Within LDA, Ti2V2CN3 (Cmmm) is found to have a calculated band gap of 0.00 eV.
Within vdW-DF-cx, CuZrP₂ (No. 129) is found to have a calculated band gap of 0.00 eV.
Experimentally, RuGe (B20 cubic, P213) has a band gap of 0.15 eV (ceramic, electrical resistivity). RuGe (No. 166) was studied in TM, where its calculated band gap equals 0.00 eV.
Within HSEsol, SrMg2Au (Cmcm) is found to have a calculated band gap of 0.00 eV.
HfNb₂C₂ (No. 12) was studied in HSE06, where its calculated band gap equals 0.00 eV.
Within LDA, ZrSn₂S₂Se₄ (No. 156) is found to have a calculated band gap of 0.16 eV.
Ga₄N₃As (No. 156) (-1.5% biaxial strain in the (10-10) plane) was studied in HSE06, where its calculated band gap equals 0.00 eV.
NaIn₂GaI₄ (No. 10) (-1.5% uniaxial strain along [001]) was studied in TPSSh, where its calculated band gap equals 1.92 eV.
Within BLYP, Ti₃RhCo₂ (No. 123) is found to have a calculated band gap of 0.00 eV.
Within HSE06+D3(BJ), In3Bi3S2Se2Te5 (Cm) is found to have a calculated band gap of 0.62 eV.
Within HSE06, Zr₂P (No. 129) is found to have a calculated band gap of 0.00 eV.
ScInSnAl (No. 2) was studied in OFR2, where its calculated band gap equals 0.00 eV.
Hf₂GaSb₃ (No. 115) (at 1.5 GPa) was studied in HSE06, where its calculated band gap equals 0.00 eV.
Within r²SCAN, SnMg₃SeTe₃ (No. 25) is found to have a calculated band gap of 1.04 eV.
Within rev-vdW-DF2, In2GaN2As (P3m1) (+3% shear strain between [1-100] and [11-20]) is found to have a calculated band gap of 0.00 eV.
ordered GaP₀.₆Sb₀.₄ (No. 119) (on the lattice of In5P3Sb2) was studied in HSEsol, where its calculated band gap equals 0.00 eV.
Y₅AlN₆ (No. 65) (on the lattice of Sc5AlN6) was studied in PBEsol, where its calculated band gap equals 0.00 eV.
Within AM05, BeZnTe₂ (No. 31) (+1.2% uniaxial strain along [001]) is found to have a calculated band gap of 1.93 eV.
Ga4NSb2As (I-42m) was studied in MS-B86bl, where its calculated band gap equals 0.00 eV.
PbF₃ (No. 225) (on the lattice of SnF3) was studied in PBEsol, where its calculated band gap equals 1.30 eV.
Within rev-vdW-DF2, Au₃BiS₄ (No. 121) is found to have a calculated band gap of 0.00 eV.
InGa₃Te₂Se₂ (No. 160) (-0.5% biaxial strain in the (0001) plane) was studied in DD-r2SCANH+SOC, where its calculated band gap equals 0.93 eV.
Within B3PW91, YSc₂In₂N₅ (No. 8) is found to have a calculated band gap of 2.66 eV.
ZrSn₂Te₆ (No. 162) was studied in HISS, where its calculated band gap equals 0.00 eV.
ordered CaAs₀.₂₅P₂.₇₅ (No. 1) (+1% biaxial strain in the (100) plane) was studied in LDA, where its calculated band gap equals 1.01 eV.
Y₃LiAl₃Ge₂ (No. 189) was studied in HSE03, where its calculated band gap equals 0.00 eV.
Ti₄GaN₂S (No. 187) (on the lattice of Ti4GaC2S) was studied in PBEsol, where its calculated band gap equals 0.00 eV.
Within SCAN0, Na2Cu2ZrSe4 (C2/m) is found to have a calculated band gap of 1.25 eV.
Li₂TlPBr₆ (No. 148) was studied in DD-RSH-CAM, where its calculated band gap equals 3.47 eV.
CsYIn₂Br₆ (No. 146) (on the lattice of CsLaIn2Br6) was studied in HISS, where its calculated band gap equals 4.36 eV.
Within r²SCAN, trigonal Ti₂C (No. 166) is found to have a calculated band gap of 0.00 eV.
Within r²SCAN, LaNi₂PO (No. 63) is found to have a calculated band gap of 0.00 eV.